Calculated properties

Formula, Symmetry, Case, Method, Result, lab value
C10H7N3, No. 2, -, r²SCAN+D3(BJ), calculated smallest direct gap 2.424 eV, -
ordered Hf0.75Ti0.25O2, No. 166, at 12 GPa, r2SCAN, calculated smallest direct gap 2.545 eV, -
1T-PtS2, -, (10-10) in-plane biaxial strain of +1%, LMBJ, calculated smallest direct gap 1.450 eV, -
CAuClSe, No. 63, (010) in-plane biaxial strain of -0.5%, rVV10, calculated smallest direct gap 1.625 eV, -
YAgO2, No. 194, -, HSE06, calculated smallest direct gap 4.364 eV; shear modulus (Hill average) 33.33 GPa; Young's modulus (Hill average) 91.03 GPa; elastic constant C11 181.3 GPa; elastic constant C12 60.06 GPa; elastic constant C13 72.67 GPa, -
Mo2S2SeTe, -, sheet, WC+SOC, calculated smallest direct gap 1.211 eV, -
CsKMg2BiSb, No. 39, -, HSE06, calculated smallest direct gap 1.315 eV, -
MgInGaSiO6, No. 146, -, HSE12s, calculated smallest direct gap 5.251 eV; hole mass (harmonic mean over directions) 1.666 m_e, -
ordered Al2Sn0.5Si0.5Te, No. 82, -, PBEsol+D3(BJ), calculated smallest direct gap 0.914 eV, -
hexagonal delafossite YCuO2, -, -, GW (G0W0 from HSE06), calculated smallest direct gap 4.296 eV, -
SnC, R3m, -, r2SCAN, calculated smallest direct gap 1.021 eV, -
rock-salt YN, -, (110) in-plane biaxial strain of +1.6%, GW (G0W0 from r²SCAN), calculated smallest direct gap 1.254 eV, "unstrained YN (Fm-3m): smallest direct gap 1.45 eV (powder, optical absorption edge)"